First-principles data

We ran PET-MAD-S 1.6 (machine-learned potential) on PtNi3Ga4 (R3) (+0.5% biaxial strain in the (0001) plane) and found that its mean atomic volume is 13.1 A^3/atom.
We ran PBE on Rh4CdZnO8 (F-43m) and found that its mean atomic volume is 12.0 A^3/atom.
When Ti2Sn3S5Se5 (P3m1) is calculated with PET-OMAD-S+D3(BJ) (machine-learned potential), the mean atomic volume is 20.9 A^3/atom.
When Co2LaB2 (I4/mmm) is calculated with SevenNet-0 (machine-learned potential), the mean atomic volume is 13.2 A^3/atom.
We ran PBEsol+D3(BJ) on ZnMg3Se4 (Pm-3m) and found that its mean atomic volume is 19.0 A^3/atom.
We ran PBE on SnNbBa2O6 (P4/mmm) and found that its mean atomic volume is 14.8 A^3/atom.
When Cd4SeTe3 (Cm) (-1.2% biaxial strain in the (100) plane) is calculated with PW91, the mean atomic volume is 34.1 A^3/atom.
When hcp thulium (P63/mmc) (+3% biaxial strain in the (0001) plane) is calculated with LDA, the mean atomic volume is 29.7 A^3/atom. Experimentally, unstrained Tm (P63/mmc) has a volume of 30.27 Å³/atom (diffraction).
When Rb3NaH4 (Fmm2) is calculated with r2SCAN, the mean atomic volume is 24.3 A^3/atom.
When Ni6CoMn (P4/mmm) (-3% uniaxial strain along [110]) is calculated with PBEsol, the mean atomic volume is 10.5 A^3/atom.
When selenium monosulfide (C2) (C2 order with 33% unlike pairs) is calculated with PBE+D3(BJ), the mean atomic volume is 24.0 A^3/atom.
When double perovskite OsCaBa2O6 (+1.5% biaxial strain in the (111) plane) is calculated with revPBE, the mean atomic volume is 15.7 A^3/atom. In the lab, unstrained OsCaBa2O6 (Fm-3m) shows a volume of 14.60 Å³/atom (diffraction).
We ran PBE on TiHgNSb (P3m1) and found that its mean atomic volume is 24.5 A^3/atom.
When MoAl (Cmmm) is calculated with PET-OMat-S (machine-learned potential), the mean atomic volume is 15.9 A^3/atom.
When Zr2HfCN2 (P3m1) is calculated with PBEsol, the mean atomic volume is 12.0 A^3/atom.
We ran r2SCAN on Sn4Ni3Au (Pmma) and found that its mean atomic volume is 18.4 A^3/atom.